Experiment gives GeI2 (P-3m1) a band gap of 2.59 eV (optical measurement). 1T-GeI₂ was studied in HSEsol, where its theoretical least direct gap equals 2.61 eV. Measurements on TlInSe2 (I4/mcm) find a smallest direct gap of 1.36 eV (TlSe type, single crystal, forbidden direct transition, extrapolated to zero pressure, optical absorption). tetragonal TlInSe2 (I4/mcm) (on the r2SCAN+rVV10 structure) was studied in an optimally tuned hybrid with spin-orbit coupling, where its theoretical least direct gap equals 1.06 eV. In the lab, ISSb (Pnma) shows a smallest direct gap of 1.88 eV (paraelectric, along c, 298 K, E parallel to c, absorption edge). paraelectric ISSb (cell and ions relaxed in r2SCAN+rVV10) was studied in mTASK, where its theoretical least direct gap equals 2.65 eV. When CsGdTe3Zn (Cmcm) is measured, the band gap is 2.13 eV (single crystal, single-crystal optical absorption). Within r2SCANh, CsGdTe₃Zn (#63) (cell and ions relaxed in r2SCAN+rVV10) is found to have a theoretical least direct gap of 2.29 eV. Experiment gives Sb2Se3 (Pnma) a smallest direct gap of 1.17 eV (orthorhombic, 298 K). orthorhombic Sb₂Se₃ (#62) (cell and ions relaxed in r2SCAN+rVV10) was studied in G₀W₀@HSE06, where its theoretical least direct gap equals 1.60 eV. CaCuO₇P₂ (#14) was studied in HSE, where its theoretical least direct gap equals 4.26 eV. In experiments on AgAlS2 (I-42d), the band gap is 3.13 eV (single crystal, room-temperature gap). chalcopyrite AgAlS₂ was studied in HSEsol, where its theoretical least direct gap equals 3.08 eV. Experiment gives CdMoO6Te (P-421m) a band gap of 3.59 eV (tetragonal). CdMoO₆Te (#113) was studied in HSE06+D3 (remark: D3 may have made this false), where its theoretical least direct gap equals 4.52 eV. Within r2SCANh, ISbSe (#62) (cell and ions relaxed in r2SCAN+rVV10) is found to have a theoretical least direct gap of 2.14 eV. As measured, Sr2CaWO6 (P21/c) has an optical gap of 3.6 eV (at room temperature, from the onset of optical absorption). Within CAM-B3LYP, Sr2CaWO6 (P21/c) (on the r2SCAN structure) is found to have a theoretical least direct gap of 7.85 eV. AsISe (#14) was studied in B3LYP (remark: it relaxed far from the starting structure), where its theoretical least direct gap equals 3.30 eV. Within r2SCANh, B₆Ba (#221) is found to have a theoretical least direct gap of 0.46 eV.